DFT results

* BaAg2GeSe4 in #23, gallium substituting for germanium, 1 out of 4: r2SCAN unit cell dimension a 7.051 angstrom, unit-cell edge length b 7.345 angstrom, lattice parameter c 8.276 angstrom, average distance from the impurity site to the 4 nearest atoms 2.405 angstrom, relative variation of the volume per atom -1.226 %
* Fe2PtNi in #119: r2SCAN calculated energy gap 0.00 eV
* FeCoNi4S8 in #119, neutral antisite sulfur on the nickel sublattice, 28-atom supercell, elemental reference states: r2SCAN energy of formation 3.31 eV
* ZrS2Br2, Sb substituting for S (site 1 of 2) in a sheet, 25% Sb: PBEsol (remark: doubtful) valence band maximum below the vacuum level 5.36 eV
* WO3 in #60: optB86b-vdW calculated largest spacing between adjacent energy levels near the Fermi level 1.561 eV, calculated E_gap (HOMO-LUMO) 1.561 eV [observed: WO3 (phase not stated): band gap 2.8 eV (indirect, approximate)]
* (001) RuCoAl surface in #63, 6.4 Å thick film: PET-OMat-S (machine-learned potential) surface energy γ 1.73 J m-2
* Ti4NiC2 in #63, manganese substituting for nickel, 1 out of 6: LDA average DOS within approximately ±0.4 eV of the Fermi level 0.620 states/eV per atom
* (110) LaPtAuGa2 surface in #129, 4.4 Å thick film: HSE06 calculated energy gap 0.00 eV
* (110) antifluorite Li2O surface, 8.1 Å thick film: HSE06 calculated energy gap 4.71 eV [observed: bulk Li2O (Fm-3m): band gap 8.0 eV]
* Ru3Rh2CoAl6 in #71: r2SCAN average DOS within approximately ±0.4 eV of the Fermi level 0.391 states/eV per atom
* Sc4C3 in I-43d, Na substituting for Sc, 1 in 16: PET-MAD-S 1.6 (machine-learned potential) energy of substitution 3.85 eV
* ordered Hf0.25Zr0.25Ti0.5Se2 in #12, freestanding sheet, layer count 1: rev-vdW-DF2 work function φ 5.56 eV
* Ti2Ta2Co in #139: PBEsol unit cell dimension a 3.102 angstrom, lattice parameter c 16.01 angstrom
* ordered Hf0.5Zr0.5GeAs in #99, neutral xenon interstitial defect, 24-atom supercell: HSE06 average DOS within approximately ±0.4 eV of the Fermi level 0.227 states/eV per atom
* NiAl2, (100) thin film, thickness ≈ 8 Å, indexed as {100} in the underlying tetragonal cell, Ga substituted for the outermost Al: HLE17 (remark: doubtful) average DOS within approximately ±0.2 eV of the Fermi level 0.387 states/eV per atom
* CsRhSe2 in P-3m1, (11-20) surface, 11.6 Å film: PBEsol conduction band minimum below the vacuum level 2.70 eV